Computed values

ZnIn4Ga5 (No. 1), Cd dopant on a Ga site (site 1 of 5), substitution level 1/15 by DFT-LDA (remark: doubtful: it includes the strain energy of another functional's geometry) => energy of substitution 0.16 eV
Sc2O2ClBr, Se dopant on a Br site in a sheet, substitution level 1/4 by r2SCAN+D3(BJ) => total spin magnetic moment of the cell 1 Bohr magnetons, max. atomic spin moment m_s 0.655 Bohr magnetons
ZnHfN2 (I-42d), neutral Zn-on-Hf antisite, 32-atom cell by SCAN0 => theoretical widest gap in the density of states around E_F 2.251 eV, total spin magnetic moment of the cell 2 Bohr magnetons, max. atomic spin moment m_s 0.328 Bohr magnetons
(001) Pt2Pd2Ni5 surface (No. 12), 11.0 Å thick by DFT (PBEsol) => surface energy 2.05 J m⁻²
VSn2PtS8 (No. 8), two-dimensional structure, layer count 2 by rVV10 => energy of cleavage 0.37 J m⁻²
(010) PtNi2Ag3O6 surface (No. 12), 4.5 Å thick by r2SCAN meta-GGA => nearest-neighbor distance averaged over all atoms 1.954 Å, vertical distance between the film's topmost and bottommost nuclei 2.895 Å, shortest nearest-neighbor distance 1.882 Å
La2Rh3Co2B4 (No. 69) by r2SCAN meta-GGA => D(E) averaged from about 0.4 eV below to about 0.4 eV above E_F 0.375 states/eV per atom
(110) Pd8Si2P surface (No. 12), 7.7 Å thick by DFT (PBEsol) => D(E) averaged from about 0.2 eV below to about 0.2 eV above E_F 0.397 states/eV per atom
CrB-type YSi (Cmcm), As substituting for Si, 1 in 16 by DFT (PBEsol) => energy of substitution -0.44 eV
Ti2FeIr2PdZnGa (I212121) by HSE06 hybrid DFT => total magnetic moment per atom 0.24 μB per atom
(10-10) WNi2 surface (No. 191), 14.0 Å thick by WC => WF 4.92 eV
Lu2Si2O7 (P21/c), neutral Si vacancy, 44-atom cell by DD-r2SCANH (remark: doubtful) => theoretical widest gap in the density of states around E_F 5.046 eV [experimental value: undoped Lu2Si2O7 (C2/m): optical gap 7.15 eV (10 K, exciton peak in synchrotron VUV luminescence excitation)]
fluorite-type AmO2 by HSE06 hybrid DFT => max. atomic spin moment m_s 4.930 Bohr magnetons
WMoSi3C5 (No. 160), P dopant on a C site (next to 1 Mo and 3 Si), substitution level 1/20 by HSE06 hybrid DFT => D(E) averaged from about 0.4 eV below to about 0.4 eV above E_F 0.271 states/eV per atom
(010) Co2Pd2Ni3 surface (No. 44), 8.8 Å thick by r2SCAN meta-GGA => D(E) averaged from about 0.2 eV below to about 0.2 eV above E_F 0.901 states/eV per atom, degree of spin polarisation around E_F -70.28 %, max. atomic spin moment m_s 2.191 Bohr magnetons
(100) K2MgGeSe4 surface (No. 121), 11.9 Å thick by SCAN => theoretical electronic band gap 2.50 eV
Mg4CdTe5 (No. 160) by SCAN => reciprocal of the direction-averaged inverse hole effective mass 0.402 m_e
(001) MnTiF6 surface (No. 225), 11.9 Å thick by r2SCAN meta-GGA => total magnetic moment per atom 0.62 μB per atom
(110) Cs2RbFeF6 surface (No. 225), 13.0 Å thick by HISS (remark: doubtful: it includes the strain energy of another functional's geometry) => surface energy 0.29 J m⁻²
(11-20) La2Ni3Ge surface (No. 187), 8.2 Å thick by HSE06 hybrid DFT (remark: doubtful: it includes the strain energy of another functional's geometry) => surface energy 1.31 J m⁻²
BaHf3N4 (No. 194), Zr dopant on a Hf site (site 2 of 2), substitution level 1/18 by r2SCAN meta-GGA => D(E) averaged from about 0.4 eV below to about 0.4 eV above E_F 0.256 states/eV per atom
TaVO5 (No. 62), H dopant on an O site (site 1 of 4), substitution level 1/20 by HSE06 hybrid DFT (remark: doubtful: it includes the strain energy of another functional's geometry) => energy of substitution 4.66 eV
Mg2ZrPt3 (No. 164), neutral Zr-on-Pt antisite defect (next to 4 Mg and 4 Zr), 36-atom cell, chemical potentials of the pure elements by r2SCAN+SOC (remark: doubtful: it includes the strain energy of another functional's geometry) => formation energy E_f 2.68 eV
CsRbSr2Cl6 (No. 65) by DFT (PBEsol) => Hill-averaged shear modulus G_H 9.60 GPa, Young's modulus (Voigt–Reuss–Hill average) 25.28 GPa, highest Γ-point phonon frequency of the simulation cell 237.1 cm-1, Poisson's ratio (Voigt–Reuss–Hill average) 0.317, polycrystalline longitudinal sound velocity 3.451 km/s, shear sound speed (polycrystalline) 1.787 km/s
(100) Y2ScIn2 surface (No. 127), 3.9 Å thick by DFT (PBEsol) => WF 3.41 eV
Ba2SiO4 (P21/m), (010) surface, 14.2 Å film by r2SCAN+D4 => theoretical minimum direct energy gap 4.188 eV
ScInCrO6 (No. 42) by PET-MAD-S 1.6 (machine-learned potential) => enthalpy of mixing ΔH_mix from the I-42m end members In2CrO6 and Sc2CrO6 13.50 meV atom⁻¹
Sr6GeO8 (No. 225), In dopant on a Sr site, In doping level: 8.33% by CAM-B3LYP (remark: doubtful) => total spin magnetic moment of the cell 0.000 Bohr magnetons, max. atomic spin moment m_s 0.000 Bohr magnetons
(11-20) RbNaHg2Br6 surface (No. 148), 14.2 Å thick by vdW-DF2 (remark: doubtful: the cells may differ in a second way, such as a distortion that only some of them made, so their differences needn't come from the stated change) => E_vac − E_CBM 4.82 eV
HfB2, thin film exposing the (10-11) face, ≈15 Å thick, Hf → Ti substitution at the outermost Hf sites by DFT (PBEsol) => D(E) averaged from about 0.2 eV below to about 0.2 eV above E_F 0.200 states/eV per atom
CuCo2Sn2 (No. 51), Al dopant on a Sn site (6-fold site), Al doping level: 12.5% by HSE06 hybrid DFT => D(E) averaged from about 0.4 eV below to about 0.4 eV above E_F 0.205 states/eV per atom, degree of spin polarisation around E_F 14.73 %, total spin magnetic moment of the cell 9.65 Bohr magnetons, max. atomic spin moment m_s 1.618 Bohr magnetons
(110) MgZnS2 surface (No. 122), 9.8 Å thick by HSE06 hybrid DFT => theoretical minimum direct energy gap 3.979 eV